Simulation summary

Formula  Symmetry  Method  Result  experiment
LaGaGeI  R-3m  r2SCAN+D4  calculated density 5.64 g/cm³  -
magnesium boron nitride (Mg<sub>3</sub>BN<sub>3</sub>)  P-6m2  r2SCAN+rVV10  enthalpy of formation -1.1 eV/atom  -
SrAtF  P4/nmm  the Bethe-Salpeter equation (on r2SCAN's bands)  BSE-calculated electron–hole binding energy of the lowest-lying spin-singlet exciton 0.324 eV; splitting between the lowest singlet and the lowest bright exciton 0.000 meV; total oscillator strength of the first bright excitonic transition 2.18 per nm³; lowest bright exciton oscillator strength for optimally polarised light 3.3 per nm³  -
NiAlSi2P4  I-42m  DFT (r2SCAN)  net spin moment 0.0 μB per atom  -
PtThSe  P4/nmm  isotropic Eliashberg theory in PBEsol  isotropic Eliashberg T<sub>c</sub> 0.0 K  -
Y<sub>3</sub>GeC  Pm-3m  r2SCAN+rVV10  enthalpy of formation -0.7 eV/atom  -
cesium bromodiiodide (CsI<sub>2</sub>Br)  R3m  G0W0 with the Bethe-Salpeter equation (from r2SCAN)  G0W0-BSE energy of the first direct exciton 2.49 eV; calculated exciton binding energy E<sub>b</sub> accounted for in the optical band gap 1.53 eV  -
A15 Ta<sub>3</sub>Ge  Pm-3n  DFT (r2SCAN)  net spin moment 0.0 μB per atom  -
AuPH<sub>2</sub>  P4<sub>2</sub>22  r2SCAN+rVV10  volume 15 Å³/atom  -
NaPb<sub>4</sub>CuTe<sub>5</sub>  I-4  DFT (r2SCAN)  calculated density 7.25 g/cm³; energy above the lowest-energy combination of other phases 28 meV per atom; cohesive energy E<sub>c</sub> 3.02 eV/atom  -
SrGaHfN<sub>3</sub>  Cmcm  r2SCAN+rVV10  calculated density 7.42 g/cm³; cohesive energy E<sub>c</sub> 5.51 eV/atom  -
H5As3O10  P-1  HSE06+D3  volume 10 Å³/atom  volume = 10.29 Å³/atom (diffraction)